Simulation summary

| formula | symmetry | case | method | remark | result | observed |
|---|---|---|---|---|---|---|
| AlTlPAs(11$\bar{2}$0) surface | #156 | film 8.2 angstroms in thickness | optB86b-vdW | - | conduction band minimum below the vacuum level 4.30 eV | - |
| GaPd$_2$Sb | - | slab model of the (100) surface, thickness t ≈ 7 Å (ordered-cell indices), As substitution at the outermost Sb sites | PBE | - | electronic density of states near the Fermi level (within about 0.2 eV) 0.480 states/eV per atom | - |
| Co$_2$MoB$_4$(001) surface | #71 | film 18.5 angstroms in thickness | r²SCAN | - | surface energy per unit area 2.53 J m⁻² | - |
| zinc-blende GaP | F-43m | (110) surface, 11.5 Å film | PBE | - | conduction band minimum below the vacuum level 4.14 eV | electron affinity 3.45 eV (single crystal, (110) face, cleaved surface, approximate preliminary value, photoemission) |
| RbF(001) surface | #225 | film 13.7 angstroms in thickness | LDA | - | average nearest-neighbor distance 2.709 Å; z$_{max}$ − z$_{min}$ of the slab's atomic positions 10.95 Å; minimum nearest-neighbour distance 2.692 Å | - |
| Al$_3$Ag$_3$TaTi | #25 | neutral antisite aluminum on the titanium sublattice, 32-atom host supercell | PBEsol | - | mean outward relaxation of the nearest neighbours around the defect -0.009 Å; maximum host-atom displacement 0.251 Å | - |
| Al$_4$GaScIn$_2$O$_{12}$ | #1 | - | SevenNet-0 (machine-learned potential) | - | V/N 11.4 Å³/atom | - |
| ordered Ta$_{0.2}$Nb$_{0.8}$N | #187 | neutral vacancy on the tantalum sublattice, 40-atom supercell, referenced to the pure elements | PET-OMAD-S (machine-learned potential) | - | energy of formation 3.02 eV | - |
| ordered In$_{0.5}$Ga$_{0.5}$S | #31 | - | WC | - | electron band mass 0.29 mₑ | - |
| ordered Sc$_{0.6}$In$_{0.4}$N(010) surface | #71 | film 4.6 angstroms in thickness | RPBE | doubtful: it includes the strain energy of another functional's geometry | surface energy per unit area 0.60 J m⁻² | - |
| CdI2-type MgI$_2$ | - | isolated sheet, 3L | LDA | - | conduction band minimum below the vacuum level 2.95 eV | - |
| PdCs$_2$Cl$_6$ | #225 | - | PBEsol | - | static dielectric constant κ 6.0 | - |
| NbSiC2 | P63mc | (10-10) surface, 11.0 Å film | LDA | - | average nearest-neighbor distance 1.904 Å; z$_{max}$ − z$_{min}$ of the slab's atomic positions 10.57 Å; minimum nearest-neighbour distance 1.790 Å | - |
| Bi$_2$AgLiO$_6$ | #146 | - | r2SCAN+D4 | - | ΔH$_f$ -1.01 eV/atom | - |
| MgZnO2 | P4/mmm | In substituting for Mg, 1 in 8 | PET-OMat-S (machine-learned potential) | - | energy of substitution 4.35 eV | - |
| AlCuCoTi(110) surface | #99 | film 9.9 angstroms in thickness | r2SCAN+rVV10 | doubtful: it includes the strain energy of another functional's geometry | surface energy per unit area 2.06 J m⁻² | - |
| Si$_2$CGe(11$\bar{2}$0) surface | #160 | film 5.0 angstroms in thickness | PBEsol | - | z$_{max}$ − z$_{min}$ of the slab's atomic positions 4.694 Å; minimum nearest-neighbour distance 1.800 Å | - |
| SnCaZn2Hf4O12 | Immm | - | SevenNet-l3i5 (machine-learned potential) | - | bulk elastic modulus 175 GPa | - |
| ZrHfY$_4$O$_{10}$ | #38 | - | HSE06 | - | calculated largest gap near E$_F$ 5.832 eV; calculated energy separation between the highest filled and lowest empty states 5.832 eV | - |
| CoSe(10$\bar{1}$0) surface | #194 | film 9.2 angstroms in thickness | PBE | - | calculated E$_{gap}$ 0.00 eV | - |
| 3R-MoTe$_2$ | - | isolated sheet, 2L | LDA | - | cleavage energy E$_{cl}$ 0.24 J m⁻² | - |
| D019 Co$_3$Mo | #194 | - | r2SCAN+rVV10 | - | net spin moment 0.46 μB per atom | - |
| Ti2HfCN2 | I4/mmm | (110) surface, 6.6 Å film | PBE | - | electronic density of states near the Fermi level (within about 0.2 eV) 0.291 states/eV per atom | - |
| GeSiO4 | Pmn21 | (100) surface, 7.0 Å film | HSE06@PBE | - | ionization potential (IP) 8.33 eV | - |
| chalcopyrite MgGeP$_2$(110) surface | - | film 6.1 angstroms in thickness | r²SCAN | - | average nearest-neighbor distance 2.327 Å; z$_{max}$ − z$_{min}$ of the slab's atomic positions 4.734 Å; minimum nearest-neighbour distance 2.185 Å | - |
| chalcopyrite SnBeAs$_2$(110) surface | #122 | film 11.9 angstroms in thickness | PBEsol+D3(BJ) | - | calculated lowest direct bandgap 0.741 eV | - |
| HgK$_4$As$_2$ | #166 | - | PET-MAD-S 1.6 (machine-learned potential) | - | V/N 38.1 Å³/atom | volume 37.93 Å³/atom (diffraction) |
| CrBO3 | R-3c | neutral Cr vacancy, 40-atom cell | PBEsol | - | mean outward relaxation of the nearest neighbours around the defect 0.182 Å; maximum host-atom displacement 0.213 Å | - |
| Sb$_2$Se$_2$Te | #166 | isolated sheet, layer number N = 1 | r2SCAN+D3(BJ) | - | average nearest-neighbor distance 2.870 Å; geometric thickness (center to center of the outermost atoms) 7.143 Å; lattice parameter a 4.095 Å | - |
| ordered Hf$_{0.5}$Ti$_{0.5}$O$_2$(010) surface | #7 | film 10.5 angstroms in thickness | HSE06 | - | ionization potential (IP) 8.99 eV | - |
| chalcopyrite InAgSe$_2$ | #122 | zinc at the silver position, 1 out of 8 | r²SCAN | - | energy of substitution -0.09 eV | - |
| Ag$_3$Pt(111) surface | #221 | film 6.9 angstroms in thickness | PBEsol | - | WF 5.03 eV | - |